{"compound": "Na4Mn4PAs3", "space_group": "P4mm", "method": "r2SCAN", "magnetization M [Bohr magnetons per atom]": 0.00}
{"compound": "MnSbS3", "space_group": "R-3", "system": "-2.4% biaxial strain in the (0001) plane", "method": "optB88-vdW+U", "magnetization M [Bohr magnetons per atom]": 0.00}
{"compound": "rutile iron(II) fluoride", "system": "applied [110]–[001] shear of +3.38%", "measured": "FeF2 (amorphous): saturation moment per atom = 1.3 μB (film, approximate; saturated at high field, below 21 K, magnetization)", "method": "PBEsol", "magnetization M [Bohr magnetons per atom]": 0.00}
{"compound": "MnZnAl4Te8", "space_group": "No. 5", "system": "ε_biax = -1% in the (001) plane", "method": "PBEsol", "magnetization M [Bohr magnetons per atom]": 0.36}
{"compound": "FeAlO3", "space_group": "No. 155", "measured": "FeAlO3 (orthorhombic, Pna21): saturation moment per atom = 0.08 μB (powder, approximate, spontaneous magnetization per Fe)", "method": "HSE06", "remark": "not the ground state", "magnetization M [Bohr magnetons per atom]": 1.00}
{"compound": "ZrV2SSe5", "space_group": "No. 156", "system": "ε_biax = -1.2% in the (0001) plane", "method": "LDA", "magnetization M [Bohr magnetons per atom]": 0.13}
{"compound": "CoBrI", "space_group": "R3m", "method": "rev-vdW-DF2", "magnetization M [Bohr magnetons per atom]": 0.00}
{"compound": "Co2NCl", "space_group": "No. 156", "method": "PBEsol", "magnetization M [Bohr magnetons per atom]": 0.32}
{"compound": "TiPt2SeTe5", "space_group": "No. 156", "system": "at the lattice parameters of HfPt2SeTe5", "method": "LDA", "magnetization M [Bohr magnetons per atom]": 0.00}
{"compound": "TiAl3-type VPd3", "method": "PBE", "magnetization M [Bohr magnetons per atom]": 0.12}
{"compound": "Pb2SbVO6", "space_group": "No. 25", "method": "SCAN", "magnetization M [Bohr magnetons per atom]": 0.13}
{"compound": "Gd5GaAl2", "space_group": "No. 140", "method": "PBE+U", "magnetization M [Bohr magnetons per atom]": 4.78}
{"compound": "Mn2ZnTe3", "space_group": "No. 164", "system": "[0001] axis strained uniaxially by -1.5%", "method": "PBEsol", "magnetization M [Bohr magnetons per atom]": 1.34}
{"compound": "Fe3Co2Cu7", "space_group": "P-4m2", "method": "RPBE", "magnetization M [Bohr magnetons per atom]": 0.95}
{"compound": "ReMn5Pt2", "space_group": "No. 123", "method": "PBE", "magnetization M [Bohr magnetons per atom]": 0.39}
{"compound": "Cr3GaO", "space_group": "No. 221", "system": "at the lattice parameters of Cr3GaN", "method": "SCAN", "magnetization M [Bohr magnetons per atom]": 0.65}
{"compound": "Rb3CuMnO4", "space_group": "No. 63", "method": "PBE+U", "magnetization M [Bohr magnetons per atom]": 0.56}
{"compound": "diaboleite (H4Pb2CuO4Cl2)", "system": "ε_biax = -2% in the (001) plane", "method": "PBEsol", "remark": "doubtful", "magnetization M [Bohr magnetons per atom]": 0.08}
{"compound": "beta-copper pyrophosphate", "system": "at 3 GPa", "method": "PBEsol", "magnetization M [Bohr magnetons per atom]": 0.17}
{"compound": "Cs2TiPCl", "space_group": "No. 187", "method": "LDA", "magnetization M [Bohr magnetons per atom]": 0.35}
{"compound": "CoH", "space_group": "Fm-3m", "method": "r2SCAN", "magnetization M [Bohr magnetons per atom]": 0.71}
{"compound": "BaVSe3", "space_group": "No. 194", "system": "FM state", "method": "r2SCAN", "magnetization M [Bohr magnetons per atom]": 0.21}
{"compound": "L10 PtFe", "system": "ε_biax = -4.5% in the (110) plane", "measured": "unstrained PtFe (P4/mmm): net moment = 1.7 μB/atom", "method": "r2SCAN", "remark": "not the ground state", "magnetization M [Bohr magnetons per atom]": 0.00}
{"compound": "VSe2 (vanadium diselenide)", "system": "atomically thin sheet", "method": "PBEsol", "magnetization M [Bohr magnetons per atom]": 0.31}
{"compound": "NiO (nickel oxide)", "system": "atomically thin sheet", "method": "PBE", "magnetization M [Bohr magnetons per atom]": 0.55}
{"compound": "Ba3Ni2WO9", "space_group": "No. 194", "method": "r2SCAN", "magnetization M [Bohr magnetons per atom]": 0.13}
{"compound": "Sn2CoZnS4", "space_group": "No. 123", "system": "at the lattice parameters of Pb2CoZnS4", "method": "PBEsol", "remark": "doubtful", "magnetization M [Bohr magnetons per atom]": 0.22}
{"compound": "Mn3Ga", "space_group": "No. 221", "measured": "Mn3Ga (D0_22, I4/mmm): saturation moment per atom = 0.1 μB", "method": "PBE", "magnetization M [Bohr magnetons per atom]": 1.11}
{"compound": "O3-NaVS2", "method": "r2SCAN+rVV10", "remark": "not the ground state", "magnetization M [Bohr magnetons per atom]": 0.50}
{"compound": "hexagonal Mn5Si3", "space_group": "P63/mcm", "method": "WC", "magnetization M [Bohr magnetons per atom]": 1.45}
{"compound": "Mg4ReN4", "space_group": "P-43m", "system": "+3% biaxial strain in the (001) plane, other dimensions held", "method": "PBEsol", "magnetization M [Bohr magnetons per atom]": 0.20}
{"compound": "MgMn6Sn6", "space_group": "No. 191", "method": "PBEsol", "magnetization M [Bohr magnetons per atom]": 1.02}